Crystal  Space group  System  Theory  Remark  Result  experiment
monoclinic Ga₂In₂Se₃Te₃  P2/m, No. 10  -  r²SCAN+D3(BJ)  -  mean distance from the In site to its 6 nearest neighbours 2.839 Å  -
orthorhombic AuLa  Pnma, No. 62  -  BEEF-vdW  -  formation energy -0.81 eV per atom  -
tetragonal InIrRh₆  P4/mmm, No. 123  -  HSE06 hybrid DFT  doubtful: the average over energy may be far from the value at the Fermi level itself, and can even change the other way  density of states within about 0.2 eV of the Fermi level 0.558 states/eV per atom  -
triclinic C₃₀H₃₂N₂O₂  P1̄, No. 2  pressurized to 2 GPa  non-SCC DFTB+LJ (tight binding)  -  calculated smallest direct gap 1.180 eV  -
cubic Ca₃HgO  Pm3̄m, No. 221  -  r²SCAN-L  -  density of states within about 0.2 eV of the Fermi level 0.572 states/eV per atom  -
α-AlH₃  -  -  DFT (PBEsol)  -  hole mass (harmonic mean over directions) 0.989 m_e  -
orthorhombic Ge₃SeTe₂  Pmmn, No. 59  under biaxial strain of +1% in the (100) plane  HSE06 hybrid DFT  -  lattice constant a 4.135 Å; lattice constant b 12.54 Å; lattice constant c 6.073 Å; density 5.822 g/cm³; mean distance to the nearest neighbour 2.710 Å; shortest distance from Ge to its first shell of neighbours 2.502 Å  -
tetragonal PbS₅Zn₄  I4/mmm, No. 139  -  vdW-DF  -  formation energy -0.63 eV per atom  -
hexagonal close-packed Ni  -  under biaxial strain of -2% in the (101̄0) plane  DFT (PBEsol)  -  volume 10.2 Å³ per atom  unstrained Ni (Fm-3m): volume = 10.94 Å³/atom (diffraction)
monoclinic In₂O₃  C2/m, No. 12  -  r2SCAN meta-GGA  -  electron effective mass 0.16 electron masses  In2O3 (Ia-3): electron mass = 0.3 m_e (crystalline)
SnPtNi6  P4/mmm  -  AM05  doubtful: it includes the strain energy of another functional's geometry  formation energy -0.13 eV per atom  -
trigonal C₄Ti₃V₃  P3m1, No. 156  -  r2SCAN meta-GGA  -  density of states within about 0.2 eV of the Fermi level 0.445 states/eV per atom; spin polarisation near the Fermi level 1.71 %; largest spin moment on one atom 0.735 μB  -
Cs2Li4Ac2BiSb3  Cm  -  r²SCAN+D3(BJ)-ATM  -  hole mass (harmonic mean over directions) 0.305 m_e  -
trigonal CdSe₄Te₂Zn₅  P31m, No. 157  under biaxial strain of +0.8% in the (0001) plane  GLLB-SC  -  electron effective mass 0.11 electron masses  -
monoclinic ordered NiZr₀.₅Ti₀.₅  C2/m, No. 12  pressurized to 2.5 GPa  EAM (force field)  doubtful: it relaxed to a cell whose proportions differ from the given one's by over 8%  volume 14.7 Å³ per atom  -
hexagonal Fe₂LaSi  P6₃/mmc, No. 194  -  PBEsol+DMFT  -  largest lasting moment of a d shell in the paramagnet 1.089 μB; largest instantaneous moment of a d shell 1.996 μB; mass enhancement of the quasiparticles 2.708  -
Bi₂Ge₂Se₅  -  sheet, in-plane strain: -0.5%, biaxial  DFT-LDA  doubtful  hole mass (harmonic mean over directions) 0.716 m_e  -
rhombohedral Cu₂Pd₃  R3̄m, No. 166  -  EAM (force field)  -  volume 13.8 Å³ per atom  -
tetragonal MoNi₂Si₄Zr  P4mm, No. 99  -  revTPSS  doubtful: it includes the strain energy of another functional's geometry  formation energy -0.64 eV per atom  -
MgCd3O4  Cmmm  Immm order  SevenNet-0 (machine-learned potential)  -  energy relative to the Cmmm order 0.000 meV/atom  -
ZnInSbSe  R3m  -  rMS-RPBEl  -  formation energy -0.24 eV per atom  -
rhombohedral AsBr₆InRb₂  R3̄, No. 148  -  PET-OMat-S (machine-learned potential)  without LO-TO splitting  highest zone-center phonon 151 cm⁻¹  -
hexagonal Ga₂La  P6/mmm, No. 191  lattice fixed to that of CaGa₂  r2SCAN meta-GGA  doubtful: it relaxed to a cell whose proportions differ from the given one's by over 8%  density of states within about 0.2 eV of the Fermi level 0.460 states/eV per atom; mean Fermi velocity 5.161 10⁵ m/s  -
tetragonal AlGa₆La  P4/mmm, No. 123  +3% strain applied along the [110] axis  r2SCAN meta-GGA  -  calculated band gap 0.00 eV  -